Crystal; Symmetry; Case; experiment; Functional; Remark; Result
BiZn₂ScO₆; No. 146; Zn-site In (site 2 of 2), 1 in 8; -; PBEsol; -; ΔE_sub -0.25 eV
InSb3S6; P21/m; sheet, 1 layer; -; r2SCAN+D3(BJ); doubtful: it includes the strain energy of another functional's geometry; enthalpy of formation -0.33 eV/atom
Co₄NbSc; No. 216; Co-site Pt, 1 in 16; -; r2SCAN+rVV10; -; DOS within ~0.4 eV of E_F 1.199 states/eV per atom
L21 AlCo₂Mn; -; Mn-site Sb, 1 in 8; -; PET-OMat-S (machine-learned potential); -; ΔE_sub 0.83 eV
Ni₄PdFe₃; No. 51; Fe-site Ru (site 3 of 3), 1 in 12; -; LDA; doubtful: it includes the strain energy of another functional's geometry; ΔE_sub 0.80 eV
Co₃RuLa₂ (101̄0) surface; No. 194; 13.3 Å film; -; PET-OMat-S (machine-learned potential); -; E_surf 0.73 J/m2
Ba3CaTe4; Cmmm; neutral Ca interstitial, 32-atom cell; -; BEEF-vdW; -; "calculated widest band gap in the vicinity of the Fermi level 1.666 eV; calculated energy of the lowest unoccupied state relative to the highest occupied state 0.000 eV"
Cd₅MgTe₆ (0 1 0) surface; No. 8; 6.9 Å film; -; HSE06; -; "average nearest-neighbor distance ⟨d_NN⟩ 2.784 Å; distance between the top and bottom atomic planes of the slab 4.992 Å; minimum nearest-neighbour distance 2.769 Å"
Zn₂AgMg₄Sr; No. 166; -; -; PET-MAD-S 1.6 (machine-learned potential); -; "elastic constant C44 17.25 GPa; Poisson's ratio (Voigt–Reuss–Hill average) 0.294"
PdSeICl; No. 2; -; -; SCAN+rVV10; -; effective mass of electrons 0.59 m0
WTa₂HfSi₂; No. 42; neutral Hf on the W site, 36-atom cell, from the pure elements; -; TM; doubtful: it includes the strain energy of another functional's geometry; E_form -1.01 eV
Co4Fe3Ni; P-4m2; -; -; r2SCAN; -; "DOS within ~0.4 eV of E_F 0.655 states/eV per atom; spin polarization ratio near the Fermi energy -60.76 %; maximum local spin moment 2.996 μ_B"
ZrTi3W2Si4; Amm2; -; -; r2SCAN; doubtful: the k-mesh, or the interpolation on it, may be too coarse; "polycrystalline shear modulus in the Voigt-Reuss-Hill approximation 121.9 GPa; Young's modulus (Voigt–Reuss–Hill average) 300.5 GPa"
ZnCdSSe; No. 25; -; Cd0.5Zn0.5S0.5Se0.5 (wurtzite, P63mc): band gap 2.43 eV (film, 300 K, optical transmission); HSE06; -; "calculated widest band gap in the vicinity of the Fermi level 2.058 eV; calculated energy of the lowest unoccupied state relative to the highest occupied state 2.058 eV"
Sc₅O₂; No. 2; Sc-site Mo (site 3 of 3), 1 in 20; -; MS-B86bl; -; DOS within ~0.4 eV of E_F 0.882 states/eV per atom
HNiOCl; P63mc; -; -; SOGGA; -; maximum local spin moment 1.523 μ_B
Al₄InP₄As; No. 160; neutral missing As atom, 40-atom cell; -; PBEsol; doubtful: the moment doesn't fit the electron count, so bands are partly filled on this k-mesh; "total spin moment m_s of the cell 0.778 μ_B; maximum local spin moment 0.066 μ_B"
CsRb3Sn4Bi4; Cm; -; -; PET-OMat-S+D3(BJ) (machine-learned potential); -; enthalpy of formation -0.26 eV/atom
Ru3CoNi2Al6; I4/mmm; neutral Co-on-Ru antisite (site 2 of 2), 24-atom cell; -; PBEsol; -; DOS within ~0.4 eV of E_F 0.335 states/eV per atom
Ga₅InP₃As₃; No. 156; In-site Er, 1 in 4; -; PBEsol; -; "lattice constant a 3.938 Å; length of lattice vector c 19.88 Å; doped-site bond distance d_avg, averaged over the 4 nearest neighbours 2.650 Å; change in average atomic volume 0.270 %"
IrLa₃; -; (100) film, about 11 Å thick, with Pr for the outermost La; -; PBEsol; -; magnetic moment 0.24 μB per atom
WPt3Ni; -; (010) film, about 14 Å thick (on the ordered crystal's own axes), with Pd for the outermost Pt; -; PBEsol; -; DOS within ~0.2 eV of E_F 0.809 states/eV per atom
SeO2; P212121; Cl substituting for O (1-fold site), 1 in 16; -; HSE06+D3; -; "lattice constant a 4.375 Å; lattice parameter b 5.746 Å; length of lattice vector c 8.239 Å; mean separation between the doped site and its nearest neighbour (NN) 2.239 Å; change in average atomic volume 12.10 %"
La4PdZn; P4/mcc; (101) surface, 4.7 Å film; -; r2SCAN; doubtful: it includes the strain energy of another functional's geometry; E_surf 0.74 J/m2
CV2; Pbcn; (001) surface, 7.5 Å film; -; PBEsol; -; DOS within ~0.2 eV of E_F 0.665 states/eV per atom
Al₈Ga₃InY₄; No. 139; -; -; MACE-MPA-0 (machine-learned potential); -; V/N 19.9 Å³/atom
Ti4Ta2C5; C2/m; (110) surface, 8.8 Å film; -; PBEsol; -; work function 3.07 eV
Zn₂CuPd; No. 123; Pd-site Pt, 1 in 8; -; LDA; -; DOS within ~0.4 eV of E_F 0.324 states/eV per atom
Au₄Y (1 0 0) surface; No. 12; 10.0 Å film; -; PBEsol; -; calculated energy band gap 0.00 eV
Mn₄C; No. 221; C-site Si, 1 in 7; -; r2SCAN; -; "lattice constant a 4.087 Å; doped-site bond distance d_avg, averaged over the 6 nearest neighbours 2.310 Å; change in average atomic volume 11.94 %"
La3SeO3; R-3; -; -; HSE06; -; "calculated widest band gap in the vicinity of the Fermi level 2.706 eV; calculated energy of the lowest unoccupied state relative to the highest occupied state 0.696 eV"
Y₅SbBi₄; No. 87; -; -; WC; doubtful: it includes the strain energy of another functional's geometry; enthalpy of formation -1.02 eV/atom